Within MACE-MPA-0 (machine-learned potential), Cr<sub>2</sub>HfCN<sub>2</sub> (space group P3m1) is found to have a modulus of rigidity (Hill average) of 31.55 GPa, a Young's modulus E in the Hill approximation of 89.16 GPa, an elastic stiffness coefficient c<sub>11</sub> of 298.5 GPa, an elastic stiffness coefficient c<sub>12</sub> of 117.0 GPa, an elastic stiffness coefficient c<sub>13</sub> of 101.3 GPa and an elastic stiffness coefficient c<sub>33</sub> of 301.4 GPa. Within DFT (PBE), CaMgOS (space group R3m) (pressurized to 2.5 GPa) is found to have a V/N of 15.7 Å^3/atom. SnCd<sub>3</sub>Br<sub>8</sub> (space group P-6m2) was studied in DFT-LDA (remark: without LO-TO splitting), where its highest optical phonon frequency at Γ equals 211 cm-1. Within DFT (PBEsol), sinoite (disilicon dinitride oxide) (biaxial ε<sub>∥</sub> = -1.2%, (010) plane) (remark: doubtful) is found to have a harmonic mean of the directional hole effective masses of 2.734 m0. cadmium metasilicate (space group Pmn2<sub>1</sub>) (pressurized to 2 GPa) was studied in HSE06 hybrid DFT, where its calculated minimum direct energy gap equals 3.426 eV. When CdSiO3 (P21/c) at ambient pressure is measured, the band gap is 5.1 eV (powder, 10 K, synchrotron UV-VUV luminescence excitation edge). In<sub>2</sub>AlAs<sub>3</sub> (space group I-4m2) was studied in DFT (PBEsol), where its calculated minimum direct energy gap equals 0.263 eV. Within PBE+U, NaTi<sub>4</sub>Co<sub>3</sub>O<sub>12</sub> (space group Immm) is found to have a cell length a of 7.371 Å, a b-axis length of 7.450 Å and a c-axis length of 7.563 Å. FeCo<sub>2</sub>Sn<sub>3</sub> (space group Cmmm) was studied in DFT-LDA, where its magnetic moment equals 0.25 μB/atom. Within PBE+D3, rhombohedral Bi (space group R-3m) is found to have a V/N of 35.9 Å^3/atom. In the lab, it shows a volume of 35.39 Å³/atom (diffraction). Within DFT (PBEsol), Pt<sub>4</sub>Ni<sub>2</sub>Ge<sub>2</sub>Si (space group Amm2) ((001) biaxial strain, ε<sub>∥</sub> = -3%, ε<sub>⊥</sub> = 0) is found to have a mean nearest-neighbour (NN) spacing of 2.361 Å, a smallest first-neighbour distance of silicon of 2.347 Å and a longest Si bond length in the first coordination shell of 2.529 Å. ordered GaAs<sub>0.5</sub>P<sub>0.5</sub> (space group P2<sub>1</sub>/m) was studied in DFT (PBE), where its harmonic mean of the directional hole effective masses equals 0.129 m0. Within DFT (PBE), CoFe (space group R-3m) (relaxed from R-3m) is found to have a cell length a of 2.513 Å, a c-axis length of 24.97 Å, a density of 8.374 g/cm3, a mean nearest-neighbour (NN) spacing of 2.487 Å and a minimum nearest-neighbour distance for Co of 2.461 Å. Measurements on CoFe (wairauite, Pm-3m) find a density of 8.23 g/cm³ (calculated from X-ray cell).